crystal; symmetry; system; method; remark; result; expt.
AlBN2; P2_1, No. 4; -; r2SCAN meta-GGA; -; "density ρ 2.92 g/cc; decomposition energy (negative if stable) 57 meV per atom"; -
In2S4Te; I4/m, No. 87; -; AFQMC on cohesion (against r²SCAN+rVV10); -; AFQMC correction to the cohesive energy -0.08 eV/atom; -
KMn4F12; R-3; -; r²SCAN+U; -; K0 61 GPa; -
Mo2O5Si; C2/m, No. 12; spin-restricted; r2SCAN meta-GGA; -; cell volume per atom 12 Å^3/atom; -
GeMn2Se6Ta; Pm, No. 6; -; r²SCAN+rVV10; the magnetic order is undecided; net magnetization 0.1 Bohr magnetons per atom; -
CrGa3Ru4(1 0 0) slab; I4/mmm, No. 139; -; DFT (PBEsol); -; vacuum work function 4.9 eV; -
MnS2; P2_1/m, No. 11; -; vdW-DF3-opt2; -; theoretical energy band gap 0.0 eV; MnS2 (Pa-3): band gap 2.0 eV (approximate value quoted from Zhou et al.)
Dy2O7Ti2; C2/m, No. 12; -; B3LYP; -; density ρ 5.34 g/cc; Dy2O7Ti2 (Fd-3m): density 6870 kg/m³
Co2MgY; P2/m, No. 10; -; r2SCAN meta-GGA; -; "density ρ 5.23 g/cc; decomposition energy (negative if stable) 19 meV per atom; energy of cohesion 3.92 eV/atom; DOS(EF) 0.56 per eV per atom"; -
CoGeNiO4; Imma, No. 74; -; r²SCAN+U; -; "density ρ 5.93 g/cc; decomposition energy (negative if stable) 19 meV per atom"; -
O4SnTc; I4_1md, No. 109; -; r2SCAN meta-GGA; -; enthalpy of formation -1.8 eV/atom; -
Fe3LuScV; R3m, No. 160; double counting: fixed, bands: pbesol, kelvin: 600; PBEsol+DMFT at 600 K with a fixed double counting; -; spectral weight on magnetic ions normalised to the total at the poorer edge of the DMFT energy gap, assigned 0 if there is no gap or a broad band sets it 0.00 %; -
AgAu5Se3; P2_1/m, No. 11; -; r²SCAN+rVV10; -; cell volume per atom 21 Å^3/atom; -
GaMnO6ScY; P31m, No. 157; -; HSE06 hybrid DFT; -; theoretical smallest direct gap 2.72 eV; -
Se6TaV2Zr; R3, No. 146; -; r²SCAN+rVV10; -; "maximum local moment m_max 2.12 μ_B; magnetization 0.00 T; Fermi-level spin polarization magnitude 0.00 %; min(E_non-FM) − EFM -10 meV per magnetic atom"; -
O6Tl2W; Pbca, No. 61; -; r2SCAN meta-GGA; -; enthalpy of formation -1.4 eV/atom; -